| crystal | symmetry | case | functional | remark | result | lab value |
|---|---|---|---|---|---|---|
| wurtzite InN | #186 | +1.5% biaxial strain in the (0001) plane | DFT-PBEsol | - | out-of-plane strain normal to (0001) -1.214 % | - |
| SrRuSe3 | Pm-3m | - | SevenNet-l3i5 (machine-learned potential) | - | frequency of the lowest Γ-point optical mode (negative values denote imaginary frequencies) -126.4 cm⁻¹ | - |
| TaNbMo2C2 | P3m1 | - | PET-OMat-S (machine-learned potential) | - | G_Hill 110.2 GPa; E_Hill 286.8 GPa; stiffness matrix element C11 422.7 GPa; stiffness matrix element C12 130.9 GPa; stiffness matrix element C13 162.2 GPa; stiffness matrix element C33 410.9 GPa | - |
| ZrHfSr₂O₆ | #123 | - | HSE06@PBE | - | calculated band gap 5.4 eV | - |
| Ni₃Co₃Cu₂ | #166 | - | PET-OMat-S (machine-learned potential) | - | V/N 11 A^3/atom | - |
| Pt3Al | Pm-3m | - | DFT-PBE | - | lattice parameter a 3.920 Å; mass density 16.88 g/cm^3; nearest-neighbor distance averaged over all atoms 2.772 Å | a = 3.876 Å (Cu3Au type); Pt3Al (phase not stated): density = 17.453 g/cm³ (X-ray) |
| Pd4GeSi3 | R3 | - | SCAN | - | average DOS within approximately ±0.2 eV of the Fermi level 0.280 states/eV per atom | - |
| TiPbCSe | #156 | - | rev-vdW-DF2 | - | average DOS within approximately ±0.2 eV of the Fermi level 0.431 states/eV per atom; average band velocity magnitude at E_F 5.859 10⁵ m/s | - |
| SnSi2 | P6/mmm | - | SCAN | doubtful: it includes the strain energy of another functional's geometry | E_form 0.6 eV/atom | - |
| Al₅InN₃As₃ | #156 | at 2 GPa | PBE+D3(BJ) | - | lattice parameter a 3.239 Å; c-axis length 20.97 Å; mass density 4.502 g/cm^3; nearest-neighbor distance averaged over all atoms 2.079 Å; shortest Al nearest-neighbour distance 1.840 Å; longest Al–neighbour distance in the first coordination sphere 1.980 Å | - |
| NaHSeO4 | P21/c | +1.2% uniaxial strain along [001] | DFT-PBE | - | V/N 14 A^3/atom | unstrained NaHSeO4 (P21/c): volume = 13.01 Å³/atom (diffraction) |
| Al₂NiCo | #123 | +2.4% biaxial strain in the (100) plane | PET-OMAD-S (machine-learned potential) | without LO-TO splitting | highest Γ-point phonon frequency 348 cm⁻¹ | - |